{"compound": "NbPtGe", "space_group": "P21/m", "system": "(010) surface, 3.9 Å thick film", "method": "HSE03", "workfunction [eV]": 4.54}
{"compound": "ordered K0.2Na0.8I", "space_group": "I4/mmm", "system": "(110) surface, 9.8 Å thick film", "method": "MS-PBEl", "theoretical VBM–CBM gap [eV]": 4.52}
{"compound": "Hf3N", "space_group": "P6322", "system": "neutral interstitial Ne atom (Ne_i), 24-atom supercell", "method": "HISS", "remark": "doubtful: the average over energy may be far from the value at the Fermi level itself, and can even change the other way", "density of states N(E) averaged over approximately EF ± 0.4 eV [states/eV per atom]": 0.262}
{"compound": "C", "space_group": "P6/mmm", "system": "2D sheet, 1 monolayer", "measured": "C (bilayer graphene, P63/mmc): work function = 4.37 eV (few layers, film, 2 layers, 300 K, scanning Kelvin probe microscopy with gold-calibrated tip)", "method": "rev-vdW-DF2", "remark": "doubtful", "workfunction [eV]": 4.40}
{"compound": "AuCu2Zn", "space_group": "Pmm2", "method": "DFT-PBEsol", "bulk modulus B0 [GPa]": 153}
{"compound": "In3P2As", "space_group": "Pmn21", "method": "MACE-MPA-0 (machine-learned potential)", "volume per atom [Å^3/atom]": 27.6}
{"compound": "Ta2NbRu", "space_group": "Fm-3m", "system": "(110) surface, 13.5 Å thick film", "method": "r²SCAN-L", "remark": "doubtful: it includes the strain energy of another functional's geometry", "specific surface energy [J m-2]": 2.51}
{"compound": "La2Au3Al4Ge", "space_group": "C222", "system": "Ga substituting for Al (site 3 of 3), 1 in 12", "method": "MS-B86bl", "density of states N(E) averaged over approximately EF ± 0.4 eV [states/eV per atom]": 0.397}
{"compound": "perovskite LaYO3", "method": "HSE06+BSE", "remark": "doubtful", "lowest direct exciton binding energy [eV]": 0.627, "first bright exciton energy EX [eV]": 5.759, "refractive index at 589 nm including excitonic effects": 2.079}
{"compound": "Mg5CdS6", "space_group": "C2/m", "system": "(010) surface, 16.6 Å thick film", "method": "r²SCAN+rVV10+SOC", "electron affinity [eV]": 3.20}
{"compound": "ZrNi2Si2", "space_group": "I4/mmm", "system": "Co substituting for Ni, 1 in 10", "method": "DFT-PBEsol", "substitutional energy [eV]": 0.17}
{"compound": "ordered Ba1.5Sr1.5SnTe4", "space_group": "Pm", "method": "PBEsol0", "theoretical VBM–CBM gap [eV]": 2.11}